Formula, Space group, Case, observed, Method, Cell volume per atom [Å^3/atom]
CuS2, "Pnnm, #58", -, "CuS2 (P21): volume 15.46 Å³/atom (293 K, diffraction)", HISS, 16.5
wurtzite SiC, -, -1.5% (11-20) biaxial strain, unstrained SiC (P63mc): volume 10.34 Å³/atom (diffraction), r2SCAN, 10.1
HfSc2SrO6, "R-3, #148", -, -, BLYP, 15.8
Ga2ZnBaGe, "I-4m2, #119", -, -, BEEF-vdW, 23.4
Au2ZnSiO4, I-4, -, -, HSEsol, 12.8
TlHg2LiS4, "I-42m, #121", -, -, PET-MAD-S 1.6 (machine-learned potential), 25.0
CaNbO3, Imma, -, -, r2SCAN, 12.3
wurtzite BP, -, -, BP (F-43m): volume 11.68 Å³/atom (diffraction), r2SCAN, 11.6